First-principles data

Task: estimate the HSE06 with spin-orbit coupling result for Rh2O3 (R-3c) (on the r2SCAN structure).
Answer: calculated VBM–CBM gap 2.53 eV
Experiment gives Rh2O3 (R-3c) an optical gap of 1.22 eV (Rh2O3-I, corundum, indirect, weak transition near 830 nm, reflectance).

Q: What does PBE give for In2Te3 (indium(III) telluride) (Imm2, orthorhombic)?
A: The calculated VBM–CBM gap is 0.10 eV.
When In2Te3 (α, F-43m) is measured, the band gap is 1.1 eV (298 K).

Q: What does PBE give for ferroelectric LiNbO3 (R3c)?
A: The calculated VBM–CBM gap is 3.54 eV.
As measured, LiNbO3 (R3c) has a band gap of 4.2 eV (trigonal, single crystal).

Task: estimate the evGW0 result for RuIn3 (P4_2/mnm, tetragonal) (at the r²SCAN equilibrium geometry).
Answer: calculated VBM–CBM gap 0.54 eV

Task: estimate the HSE06 result for Ba3Dy2P4S16 (Pbcn, orthorhombic) (remark: 4f levels left out).
Answer: calculated VBM–CBM gap 3.45 eV

Q: What does rVV10 give for B20 RuGe (P2_13, cubic)?
A: The calculated VBM–CBM gap is 0.13 eV.
In the lab, it shows a band gap of 0.15 eV (B20 cubic, ceramic, electrical resistivity).

Task: estimate the HSE06 result for Na2SrGeS4 (R3c, rhombohedral) (at the r²SCAN equilibrium geometry).
Answer: calculated VBM–CBM gap 3.82 eV
In experiments on it, the band gap is 3.8 eV (powder, optical absorption edge).

Q: What does HSEsol give for rock-salt terbium nitride (remark: 4f levels left out)?
A: The calculated VBM–CBM gap is 0.66 eV.

Task: estimate the B3LYP result for alpha-potassium nitrate.
Answer: calculated VBM–CBM gap 5.28 eV

Q: What does PBEsol give for chalcopyrite zinc tin arsenide?
A: The calculated VBM–CBM gap is 0.00 eV.
Experiment gives it a band gap of 0.73 eV.

Q: What does HSEsol give for Ba5(BO3)3F (Pnma, orthorhombic)?
A: The calculated VBM–CBM gap is 5.65 eV.
In experiments on it, the optical gap is 5.3 eV (orthorhombic, Sr5(BO3)3F type, single crystal, 300 K, optical absorption).

Q: What does vdW-DF2 give for IrS2 (Pnma)?
A: The calculated VBM–CBM gap is 0.24 eV.
Measurements on it find a band gap of 0.9 eV (powder, 300 K, optical absorption).

Task: estimate the PBE0 result for KTiO(AsO4) (potassium titanyl arsenate) (Pna2_1, orthorhombic).
Answer: calculated VBM–CBM gap 5.80 eV
Measurements on it find an optical gap of 3.15 eV (along c, polarized transmission).

Q: What does B3LYP give for Pb5S2I6 (C2/m, monoclinic) (remark: it relaxed far from the starting structure)?
A: The calculated VBM–CBM gap is 2.98 eV.
Measurements on Pb5S2I6 (C2/m) find an optical gap of 2.0 eV (approximate value, reflection spectra).

Task: estimate the QSGW result for diamond-cubic germanium (Fd-3m, cubic) (at the r²SCAN equilibrium geometry).
Answer: calculated VBM–CBM gap 0.97 eV

Q: What does LC-ωPBE give for NaCl-type lithium hydride (at the r²SCAN equilibrium geometry)?
A: The calculated VBM–CBM gap is 8.93 eV.

Q: What does r2SCAN0 give for pyrite-type manganese diselenide (at the r²SCAN equilibrium geometry)?
A: The calculated VBM–CBM gap is 2.59 eV.

Task: estimate the QSGW result for chalcopyrite MgSiP2 (I-42d) (on the r2SCAN structure).
Answer: calculated VBM–CBM gap 2.65 eV
Experiment gives it a band gap of 2.03 eV (chalcopyrite, 298 K, pseudodirect, E perpendicular to c, photoconductivity).

Q: What does PBE0 give for CdI2-type tin diselenide?
A: The calculated VBM–CBM gap is 2.10 eV.
Experiment gives it a band gap of 1.0 eV (n-type).

Task: estimate the rev-vdW-DF2 result for cubic perovskite barium titanate.
Answer: calculated VBM–CBM gap 1.80 eV
In experiments on BaTiO3 (Pm-3m), the band gap is 3.41 eV (thermal gap from high-temperature equilibrium conductivity (above 600 C), conductivity minimum vs PO2).

Task: estimate the AM05 result for cyanospinel potassium tetracyanomercurate.
Answer: calculated VBM–CBM gap 5.87 eV

Q: What does HSE06 give for NbI5 (niobium pentaiodide) (P-1, triclinic)?
A: The calculated VBM–CBM gap is 1.69 eV.
Experimentally, NbI5 (phase not stated) has a band gap of 1.0 eV.

Task: estimate the r2SCAN0 result for orthorhombic SrPbO3 (Pnma) (on the r2SCAN structure).
Answer: calculated VBM–CBM gap 2.18 eV
Experimentally, it has a band gap of 1.76 eV (optical).

Task: estimate the r2SCANh result for antifluorite sodium sulfide.
Answer: calculated VBM–CBM gap 3.65 eV